Simulation summary

Within DFT-r2SCAN, zincblende Si0.5Ge0.5 ((001) biaxial strain, ε = +0.5%) is found to have an E_strain of 0.542 meV/atom and a half-trace of the in-plane stress tensor (compression negative) of 0.811 GPa.

Within DFT-PBE, ZrNbO4 [P21/m] (remark: doubtful: it includes the strain energy of another functional's geometry) is found to have an E_form of -2.87 eV atom⁻¹.

Within SevenNet-0 (machine-learned potential), magnetite (Fe3O4) [No. 227] (under biaxial strain of +2.4% in the (001) plane, other dimensions fixed) (remark: not the ground state) is found to have an E_strain of 8.921 meV/atom and a half-trace of the in-plane stress tensor (compression negative) of 5.492 GPa.

ordered Ge0.25Si0.75O2 [No. 5] ((001) biaxial strain, ε = +1.5%) was studied in PET-MAD-S 1.6 (machine-learned potential), where its E_strain equals 1.116 meV/atom and its half-trace of the in-plane stress tensor (compression negative) equals 0.807 GPa.

beta-InSe [No. 194] was studied in PBE+D3(BJ), where its E_form equals -0.48 eV atom⁻¹. Experimentally, InSe (phase not stated) has a formation enthalpy of -28.2 kcal/mol (298 K, combustion calorimetry).

InBi [No. 166] was studied in DFT-PBE, where its E_form equals 0.07 eV atom⁻¹.

Within GW (G0W0 from LDA), 2H-WS2 is found to have a calculated electronic band gap of 1.48 eV. When WS2 (P63/mmc) is measured, the band gap is 1.4 eV (indirect, bulk).

Within DFT-PBE, Pb2SnS3 [No. 164] (P = 2 GPa) is found to have a mean atomic volume of 25.5 Å³/atom.

Within DFT-r2SCAN, GdLaSi4 [No. 119] (remark: doubtful: it includes the strain energy of another functional's geometry) is found to have an E_form of -0.62 eV atom⁻¹.

SnO [No. 186] was studied in DFT (LDA), where its E_form equals -1.09 eV atom⁻¹. When SnO (P4/nmm) is measured, the formation enthalpy is -286.2 kJ/mol (298 K).

Within DFT-PBEsol, L12 AuCu3 [No. 221] is found to have a mean atomic volume of 12.8 Å³/atom. Experimentally, it has a volume of 13.08 Å³/atom (diffraction).

HfZrTi2Si8 [Amm2] was studied in DFT-PBEsol, where its E_form equals -0.68 eV atom⁻¹.

ordered Si2.5Ge0.5C2 [No. 44] was studied in TPSS, where its density of electronic states g(E) within roughly 0.2 eV on either side of the Fermi level equals 0.095 states/eV per atom.

BiF3 [Pnma] was studied in HSE06@PBE, where its calculated electronic band gap equals 6.55 eV.

NbW5 [Cmmm] (at 3 GPa) was studied in PET-MAD-S 1.6 (machine-learned potential), where its mean atomic volume equals 16.0 Å³/atom.

Within RPBE, Al [Fm-3m] is found to have a mean atomic volume of 16.8 Å³/atom. Experiment gives it a volume of 16.60 Å³/atom (diffraction).

ordered Sn0.25Si0.75O2 [No. 143] was studied in DFT-PBEsol, where its mean atomic volume equals 17.6 Å³/atom.

Within DFT-PBE, HfTaNb2C4 [P-6m2] (-0.75% uniaxial strain along [0001]) is found to have a mean transverse normal strain of 0.138 %.

Within MACE-MPA-0 (machine-learned potential), Sn5S2SeTe2 [No. 107] is found to have a minimum optical phonon frequency ω_min at the Γ point (imaginary modes negative) of -103.6 1/cm.

Within AM05, CsCl-type MgAu is found to have a density of electronic states g(E) within roughly 0.2 eV on either side of the Fermi level of 0.275 states/eV per atom and an average v_F of 13.74 10⁵ m/s.

Within WC, V2TiC3 [No. 164] is found to have a density of electronic states g(E) within roughly 0.2 eV on either side of the Fermi level of 0.444 states/eV per atom.

Mg3BiPAs2 [No. 187] (P = 2 GPa) was studied in DFT-PBEsol, where its relative volume change equals -4.066 %.

Within DFT-PBE, cubic GaSb (at the lattice parameters of GaBi) is found to have a bulk elastic modulus of 26 GPa. In the lab, unstrained GaSb (zincblende, F-43m) shows a bulk modulus of 56.3 GPa.

Within r2SCAN+rVV10, a 2D sheet of WMoS2Se2 (under an in-plane biaxial strain of +3.2%) (remark: doubtful) is found to have a conduction band minimum below the vacuum level of 4.33 eV.